First-principles data

Formula & Space group & System & Method & Atomic volume [A^3/atom] & observed \\
\hline
wurtzite aluminum antimonide & No. 186 & - & PET-OMAD-S (machine-learned potential) & 29 & AlSb (F-43m): volume = 28.86 Å³/atom (diffraction) \\
ZnHfAs2 & R-3m & - & DFT-HSE06 & 20 & - \\
CsLiS & No. 166 & - & DFT-r2SCAN & 31 & - \\
Zr$_{3}$NbCN$_{3}$ & No. 38 & - & r2SCAN+SOC & 12 & - \\
CaPt$_{3}$B & No. 99 & - & DFT-HSE06 & 16 & - \\
ScPd$_{2}$CuGa$_{2}$ & No. 164 & - & DFT-PBEsol & 15 & - \\
LaAu2Cu2 & I4/mmm & - & DFT-r2SCAN & 20 & - \\
Nb$_{2}$BSb & No. 194 & - & MS-PBEl & 16 & - \\
InGaN$_{2}$ & No. 122 & biaxially strained by +1% in the (001) plane & CHGNet 0.3.0 (machine-learned potential) & 14 & - \\
Cu2InGaS4 & I-4 & - & WC & 20 & - \\
La$_{2}$Rh & No. 58 & - & MACE-MPA-0 (machine-learned potential) & 33 & - \\
Hf$_{3}$Zn$_{2}$Ga & No. 123 & - & DFT-r2SCAN & 18 & - \\